DFT results

A (001) slab of Cu1 K1 Tb2 Te4 in Cmcm was studied in DFT (r2SCAN), where its specific surface energy equals 0.33 J/m^2.

Within PBE0, monoclinic Na<sub>2</sub>TiNbSi<sub>2</sub>O<sub>12</sub>P in Cc, monoclinic is found to have a calculated band-gap energy of 5.44 eV.

Within DFT (r2SCAN), rhombohedral VAg<sub>6</sub>F<sub>12</sub> in R-3, rhombohedral (remark: the magnetic order is undecided) is found to have a net magnetic moment μ of 0.05 Bohr magnetons per atom.

Within rev-vdW-DF2, rhombohedral AlS in R3m, rhombohedral is found to have a volume of 21.8 Å³ per atom.

Within AMSET without the carriers' screening of phonons (r²SCAN's bands fitted to HSE06's, with spin-orbit coupling), CdAlSbTe in R3m (temperature: 600, bands: hse06, carriers: electrons, doping: 19) is found to have a ratio of POP to total scattering rate for electrons in the pristine crystal at T = 600 K of 91 %, a polar optical phonon scattering rate of electrons in the pure crystal at 600 K of 29.1 per ps, an electrical conductivity at an electron concentration of 10¹⁹ cm⁻³ and 600 K (AMSET) of 352 S/cm and a Seebeck coefficient calculated with AMSET at 600 K and an electron concentration of 10¹⁹ cm⁻³ of -164 uV/K.

Within r²SCAN+rVV10, from the Fermi surface, KSn4S8 in C2/m is found to have a mean free-carrier plasma frequency ω<sub>pl</sub> of 2.29 eV.

In experiments on UCr2O6 (phase not stated), the density is 7.31 g/cm³ (calculated from X-ray cell, powder X-ray diffraction). trigonal UCr<sub>2</sub>O<sub>6</sub> in P-31m, trigonal was studied in DFT (r2SCAN), where its mass density equals 7.29 g/cm³, its formation energy with respect to competing phases equals -18 meV per atom and its cohesive energy E<sub>c</sub> equals 6.09 eV atom⁻¹.

Within DD-r²SCANH with spin-orbit coupling, monoclinic ScBiSr<sub>2</sub>O<sub>6</sub> in P2<sub>1</sub>/c, monoclinic is found to have a lowest direct band-to-band transition energy minus band gap in DD-r2SCANH of 0.12 eV.

monoclinic ordered Mg<sub>0.4</sub>Cd<sub>0.2</sub>Zn<sub>0.4</sub>Te in C2, monoclinic was studied in hybrid DFT (HSE06), where its calculated E<sub>g</sub>^dir equals 2.52 eV.

Within hybrid DFT (HSE06), trigonal Mn<sub>4</sub>Sb<sub>2</sub>O<sub>9</sub> in P-3c1, trigonal is found to have a calculated band-gap energy of 2.24 eV.

tetragonal NiMg<sub>4</sub> in I4/m, tetragonal was studied in r²SCAN+rVV10, where its mean interband contribution to Im ε between 800 and 2500 nm equals 47.1, its average 700–1350 nm optical absorption per particle volume for a small spherical nanoparticle in water equals 3.9 μm² per μm³ and its average 400–700 nm optical absorption per particle volume for a small spherical nanoparticle in water equals 9.9 μm² per μm³.

Within phonons at Γ and the response to a field (r²SCAN), Mg2PbSiP4 in I-4 is found to have an ε<sub>static</sub> as supplied to AMSET of 12.7 and an effective PO phonon energy ħω_PO of 36 meV.

Within Meep, on r²SCAN, MAX-phase GaTi<sub>2</sub>N (gap: HSE06) is found to have a mask ΔBF between two pitches of 9.5 nm and a dense L/S contrast of the mask of 92.0 %.

The (21-30) surface of MgCd7O8 in P3m1 was studied in DFT (r2SCAN), where its specific surface energy equals 0.99 J/m^2.

SiSeS in P21/c was studied in r²SCAN+rVV10, where its κ<sub>L</sub> along the highest-κ direction at 300 K (r2SCAN, BTE) equals 6.89 W/(m·K).

Within DFT (r2SCAN), Ti5Sn3O in P63/mcm is found to have a middle principal plasma frequency normalised by the highest of 0.52, a solar absorption efficiency of a flat surface of 47 %, a visible light transmittance of a film 10 nm thick of 26 %, a −Re(ε)/Im(ε) at a wavelength of 633 nm of 0.00, a reflectance at 633 nm of 52 % and a reflectance difference between polarizations at 633 nm of 14 points.

Heusler AlZrCu<sub>2</sub> in Fm-3m, cubic was studied in DFT (r2SCAN), where its mass density equals 6.82 g/cm³, its formation energy with respect to competing phases equals 7 meV per atom, its cohesive energy E<sub>c</sub> equals 4.66 eV atom⁻¹ and its DOS(E<sub>F</sub>) equals 0.30 per eV per atom.

Within DFT (r2SCAN), monoclinic Zn<sub>2</sub>LiF<sub>5</sub> in C2/c, monoclinic is found to have a calculated band-gap energy of 5.02 eV.

Within DFT (r2SCAN), orthorhombic Nb<sub>2</sub>O<sub>5</sub> in Pmmn, orthorhombic is found to have an incompressibility of 160 GPa.

Ga2SbAs in I-42d was studied in r²SCAN+rVV10, where its κ<sub>lat</sub> along the a axis at 300 K from the phonon Boltzmann equation in r2SCAN equals 22.80 W/(m·K), its lattice contribution to the thermal conductivity along b at 300 K (Boltzmann transport, r2SCAN meta-GGA) equals 22.80 W/(m·K), its r2SCAN BTE lattice thermal conductivity along c at 300 K equals 20.05 W/(m·K), its phonon mean-free-path at a normalised accumulated thermal conductivity of 0.5 at 300 K (Peierls–Boltzmann equation, r²SCAN) equals 193.8 nm, its isotopically pure average lattice thermal conductivity at 300 K (r2SCAN, BTE) equals 22.26 W/(m·K) and its four-phonon scattering fraction for heat-carrying modes at 300 K from the Boltzmann transport equation with r2SCAN equals 10.0 %.

As measured, SnZnP2 (I-42d) has a thermal conductivity of 4.2 W/(m K) (polycrystal, 300 K, flash thermal diffusivity). Within DFT (r2SCAN), chalcopyrite SnZnP<sub>2</sub> in I-42d, tetragonal is found to have a κ<sub>lat</sub> along the a axis at 300 K from the phonon Boltzmann equation in r2SCAN of 37.97 W/(m·K), a lattice contribution to the thermal conductivity along b at 300 K (Boltzmann transport, r2SCAN meta-GGA) of 37.97 W/(m·K), a r2SCAN BTE lattice thermal conductivity along c at 300 K of 38.88 W/(m·K), a phonon mean-free-path at a normalised accumulated thermal conductivity of 0.5 at 300 K (Peierls–Boltzmann equation, r²SCAN) of 411.2 nm, an isotopically pure average lattice thermal conductivity at 300 K (r2SCAN, BTE) of 43.74 W/(m·K) and a four-phonon scattering fraction for heat-carrying modes at 300 K from the Boltzmann transport equation with r2SCAN of 14.0 %.

rhombohedral Cr<sub>3</sub>InZn<sub>2</sub>S<sub>8</sub> in R-3m, rhombohedral was studied in DFT (r2SCAN), where its incompressibility equals 89 GPa.

Within DFT (r2SCAN), BaZn2O3 in Immm is found to have a volume of 13.3 Å³ per atom.

trigonal Ba<sub>3</sub>Ti<sub>3</sub>O<sub>12</sub>B<sub>2</sub> in P31m, trigonal was studied in DFT (r2SCAN), where its mass density equals 4.95 g/cm³ and its cohesive energy E<sub>c</sub> equals 6.55 eV atom⁻¹.

orthorhombic ZrCuCsS<sub>3</sub> in Cmcm, orthorhombic was studied in DFT (r2SCAN), where its electronic part of the relative permittivity at the r²SCAN level equals 6.88.

monoclinic CaGe<sub>4</sub>O<sub>9</sub> in C2, monoclinic was studied in r²SCAN, without spin-orbit coupling, over all directions, where its effective mass of electrons equals 0.37 m₀.

orthorhombic PdAgNaSe<sub>2</sub> in Cmc2<sub>1</sub>, orthorhombic was studied in DFT (r2SCAN), where its shear modulus equals 14 GPa and its elastic modulus (E) equals 38 GPa.

Within DFT (r2SCAN), trigonal Ag<sub>2</sub>CaTe<sub>2</sub> in P-3m1, trigonal is found to have a volume of 27.6 Å³ per atom.

Within DFT (r2SCAN), the (113) surface of tetragonal Ga<sub>5</sub>CoTi in P4/mmm, tetragonal (non-spin-polarized) is found to have a specific surface energy of 1.14 J/m^2.

Within hybrid DFT (HSE06), monoclinic IrN<sub>2</sub> in P2<sub>1</sub>/c, monoclinic is found to have a calculated band-gap energy of 1.15 eV.

tetragonal AlZr<sub>3</sub>C in P4/mbm, tetragonal (spin-orbit: if heavy) was studied in phonons alone in r²SCAN, at 300 K, where its resistivity due to phonon scattering at 300 K, calculated with the r2SCAN functional and any correction for spin-orbit interaction equals 37.86 uOhm cm and its r2SCAN electron mean free path at 300 K, including any spin-orbit correction equals 6.2 nm.

rhombohedral VLiF<sub>3</sub> in R3c, rhombohedral was studied in r²SCAN+U, where its net magnetic moment μ equals 0.60 Bohr magnetons per atom.